In₅PAs₂Sb₂ (Imm2) | DFT (r2SCAN) | cell parameter a: 4.417 Å | lattice parameter b: 22.06 Å | lattice parameter c: 6.245 Å | D_calc: 5.449 g/cm³ | average nearest-neighbor distance ⟨dNN⟩: 2.651 Å
MgBeZn₄Se₆ (P3m1) | DFT (r2SCAN) | cell parameter a: 3.979 Å | lattice parameter c: 19.59 Å | D_calc: 4.752 g/cm³ | average nearest-neighbor distance ⟨dNN⟩: 2.407 Å
δ-WN (P-6m2) | DFT (r2SCAN) | cell parameter a: 2.857 Å | lattice parameter c: 2.899 Å | D_calc: 16.03 g/cm³ | average nearest-neighbor distance ⟨dNN⟩: 2.196 Å | average distance between W and its 6 nearest neighbours: 2.196 Å; vs experiment: a = 2.893, c = 2.826 Å (simple hexagonal, 298 K), density 15940 kg/m³ (hexagonal)
AlTe (R3m) | r2SCAN+D3(BJ) | cell parameter a: 4.077 Å | lattice parameter c: 26.05 Å | D_calc: 4.106 g/cm³ | average nearest-neighbor distance ⟨dNN⟩: 2.613 Å | minimum first-shell distance around Al: 2.555 Å | largest Al–ligand distance in the first coordination shell: 2.672 Å
Cu₂SiS₃ (Imm2), -1.5% biaxial strain in the (010) plane | hybrid DFT (HSE06) | cell parameter a: 3.568 Å | lattice parameter b: 11.12 Å | lattice parameter c: 5.284 Å | D_calc: 3.983 g/cm³ | average nearest-neighbor distance ⟨dNN⟩: 2.175 Å | minimum first-shell distance around Si: 2.082 Å; vs experiment: unstrained Cu2SiS3 (wurtzite, P63mc): density 3.81 g/cm³ (high-temperature modification)
YP₅ (P2₁/m) | hybrid DFT (HSE06) | cell parameter a: 4.949 Å | lattice parameter b: 9.385 Å | lattice parameter c: 5.344 Å | D_calc: 3.335 g/cm³ | average nearest-neighbor distance ⟨dNN⟩: 2.294 Å | β (conventional cell): 102.0 deg
SrO₂ (Cmcm), -1% uniaxial strain along [100] | DFT (r2SCAN) | cell parameter a: 5.098 Å | lattice parameter b: 8.332 Å | lattice parameter c: 4.894 Å | D_calc: 3.822 g/cm³ | average nearest-neighbor distance ⟨dNN⟩: 1.832 Å | minimum first-shell distance around O: 1.497 Å; vs experiment: unstrained SrO2 (I4/mmm): density 4.78 g/cm³
In3Ga2As2Sb3 (R3m) | DFT (r2SCAN) | cell parameter a: 4.393 Å | lattice parameter c: 53.82 Å | D_calc: 5.534 g/cm³ | average nearest-neighbor distance ⟨dNN⟩: 2.619 Å
ZnSiN2 (I-42d) | DFT (r2SCAN) | cell parameter a: 4.444 Å | lattice parameter c: 8.300 Å | D_calc: 4.923 g/cm³ | average nearest-neighbor distance ⟨dNN⟩: 1.820 Å | minimum first-shell distance around Si: 1.746 Å | largest Si–ligand distance in the first coordination shell: 1.746 Å
HfZr₂TiO₈ (Cmm2) | DFT (r2SCAN) | cell parameter a: 6.764 Å | lattice parameter b: 6.774 Å | lattice parameter c: 6.356 Å | D_calc: 6.122 g/cm³ | average nearest-neighbor distance ⟨dNN⟩: 2.023 Å
Ti₄NbCo₅ (P4/mmm) | DFT-PBEsol | cell parameter a: 2.888 Å | lattice parameter c: 15.39 Å | D_calc: 7.489 g/cm³ | average nearest-neighbor distance ⟨dNN⟩: 2.521 Å
MoSi2-type Ti₂Zn (I4/mmm) | DFT (r2SCAN) | cell parameter a: 3.024 Å | lattice parameter c: 10.55 Å | D_calc: 5.548 g/cm³ | average nearest-neighbor distance ⟨dNN⟩: 2.747 Å; vs experiment: a = 3.04, c = 10.7 Å (MoSi2 type)
YAl₂ (P6/mmm), -1% biaxial strain in the (0001) plane | DFT (r2SCAN) | cell parameter a: 4.469 Å | lattice parameter c: 3.618 Å | D_calc: 3.791 g/cm³ | average nearest-neighbor distance ⟨dNN⟩: 2.771 Å | minimum first-shell distance around Y: 3.151 Å | largest Y–ligand distance in the first coordination shell: 3.618 Å; vs experiment: unstrained YAl2 (Fd-3m): density 3.933 g/cm³ (X-ray density)
ScInGaN₃ (P3m1), +1.5% uniaxial strain along [0001] | DFT (r2SCAN) | cell parameter a: 3.169 Å | lattice parameter c: 7.794 Å | D_calc: 6.651 g/cm³ | average nearest-neighbor distance ⟨dNN⟩: 2.221 Å | minimum first-shell distance around In: 2.303 Å | largest In–ligand distance in the first coordination shell: 2.321 Å
NiAs-type BaO | DFT (r2SCAN) | cell parameter a: 3.785 Å | lattice parameter c: 6.615 Å | D_calc: 6.204 g/cm³ | average nearest-neighbor distance ⟨dNN⟩: 2.740 Å; vs experiment: BaO (cubic, Fm-3m): density 5.992 g/cm³ (single crystal, 298 K)
AuO2F6 (P-1), at 1 GPa | r2SCAN+D3(BJ) | cell parameter a: 4.891 Å | lattice parameter b: 4.951 Å | lattice parameter c: 5.008 Å | D_calc: 5.072 g/cm³ | average nearest-neighbor distance ⟨dNN⟩: 1.735 Å | minimum first-shell distance around O: 1.135 Å; vs experiment: AuO2F6 (P-1): a = 4.935, b = 4.98, c = 5.013 Å (single crystal, 151 K, single-crystal X-ray diffraction, on the paper's own axes)
Pb4Se2STe (Cm), +2% uniaxial strain along [001] | hybrid DFT (HSE06) | cell parameter a: 14.50 Å | lattice parameter b: 4.377 Å | lattice parameter c: 7.752 Å | D_calc: 7.869 g/cm³ | average nearest-neighbor distance ⟨dNN⟩: 2.976 Å | minimum first-shell distance around S: 2.854 Å
H (Pa-3), at 4 GPa | HSE06+D3 (remark: doubtful: two programs disagree under rVV10) | cell parameter a: 3.702 Å | relative volume change: -40.24 %
Bi2S2Te (C2/m) | rVV10 | cell parameter a: 7.334 Å | lattice parameter b: 4.239 Å | lattice parameter c: 9.886 Å | D_calc: 6.795 g/cm³ | average nearest-neighbor distance ⟨dNN⟩: 2.896 Å | average distance between Bi and its 3 nearest neighbours: 2.799 Å
TaNb3Se2 (P4mm), -1.5% biaxial strain in the (001) plane | r2SCAN+D3(BJ) | cell parameter a: 3.328 Å | lattice parameter c: 9.949 Å | D_calc: 9.307 g/cm³ | average nearest-neighbor distance ⟨dNN⟩: 2.695 Å | minimum first-shell distance around Se: 2.633 Å | largest Se–ligand distance in the first coordination shell: 2.863 Å
Cu2GeS2Se (Imm2) | DFT (r2SCAN) | cell parameter a: 3.830 Å | lattice parameter b: 11.26 Å | lattice parameter c: 5.378 Å | D_calc: 4.907 g/cm³ | average nearest-neighbor distance ⟨dNN⟩: 2.280 Å | minimum first-shell distance around Ge: 2.225 Å
Cu₃AsS₄ (P-43m), +1% biaxial strain in the (111) plane | DFT (r2SCAN) | cell parameter a: 5.281 Å | D_calc: 4.440 g/cm³ | average nearest-neighbor distance ⟨dNN⟩: 2.278 Å | minimum first-shell distance around S: 2.274 Å | largest S–ligand distance in the first coordination shell: 2.315 Å | εzz (z normal to the (111) plane): -0.732 %; vs experiment: unstrained Cu3AsS4 (enargite, Pmn21): density 4.5 g/cm³
RhPdZnGa (P4mm) | DFT (r2SCAN) | cell parameter a: 3.040 Å | lattice parameter c: 5.952 Å | D_calc: 10.40 g/cm³ | average nearest-neighbor distance ⟨dNN⟩: 2.594 Å
GaGeP (P3m1) | hybrid DFT (HSE06) | cell parameter a: 3.918 Å | lattice parameter c: 9.607 Å | D_calc: 4.507 g/cm³ | average nearest-neighbor distance ⟨dNN⟩: 2.371 Å | minimum first-shell distance around Ge: 2.351 Å | largest Ge–ligand distance in the first coordination shell: 2.472 Å
Li₂AlGaI₈ (C2), +1.5% uniaxial strain along [001] | DFT (r2SCAN) | cell parameter a: 9.309 Å | lattice parameter b: 11.39 Å | lattice parameter c: 9.425 Å | D_calc: 3.743 g/cm³ | average nearest-neighbor distance ⟨dNN⟩: 2.602 Å | minimum first-shell distance around Li: 2.791 Å
Cu₂CdSiS₂Te₂ (C2), +2% uniaxial strain along [001] | hybrid DFT (HSE06) | cell parameter a: 12.32 Å | lattice parameter b: 5.784 Å | lattice parameter c: 5.925 Å | D_calc: 5.153 g/cm³ | average nearest-neighbor distance ⟨dNN⟩: 2.350 Å | minimum first-shell distance around Si: 2.165 Å
Rb₂NaAgTiSe₄ (C222), at 2 GPa | DFT (r2SCAN) | cell parameter a: 6.575 Å | lattice parameter b: 13.28 Å | lattice parameter c: 5.972 Å | D_calc: 4.240 g/cm³ | average nearest-neighbor distance ⟨dNN⟩: 2.715 Å | minimum first-shell distance around Se: 2.408 Å
BaAg₂Sn₃ (P6/mmm) | DFT-PBEsol | cell parameter a: 6.350 Å | lattice parameter c: 4.489 Å | D_calc: 7.512 g/cm³ | average nearest-neighbor distance ⟨dNN⟩: 3.026 Å
Ba₂TiSnO₆ (Fm-3m), at 3 GPa | DFT (r2SCAN) | cell parameter a: 8.086 Å | D_calc: 6.749 g/cm³ | average nearest-neighbor distance ⟨dNN⟩: 2.161 Å | minimum first-shell distance around Ti: 1.974 Å | largest Ti–ligand distance in the first coordination shell: 1.974 Å | relative volume change: -1.690 %
Hf₃PtSe₈ (P-3m1), +1.6% biaxial strain in the (0001) plane | r2SCAN+D3(BJ) | cell parameter a: 3.797 Å | lattice parameter c: 23.86 Å | D_calc: 7.592 g/cm³ | average nearest-neighbor distance ⟨dNN⟩: 2.640 Å | minimum first-shell distance around Pt: 2.529 Å | largest Pt–ligand distance in the first coordination shell: 2.529 Å
TiSiC₂ (P3m1), at 3 GPa | hybrid DFT (HSE06) | cell parameter a: 3.219 Å | lattice parameter c: 5.059 Å | D_calc: 3.657 g/cm³ | average nearest-neighbor distance ⟨dNN⟩: 1.903 Å | minimum first-shell distance around C: 1.867 Å | largest C–ligand distance in the first coordination shell: 2.090 Å
VNi₅ (C2/m), +0.5% uniaxial strain along [001] | DFT (r2SCAN) | cell parameter a: 7.894 Å | lattice parameter b: 3.444 Å | lattice parameter c: 5.002 Å | D_calc: 8.897 g/cm³ | average nearest-neighbor distance ⟨dNN⟩: 2.446 Å | minimum first-shell distance around Ni: 2.446 Å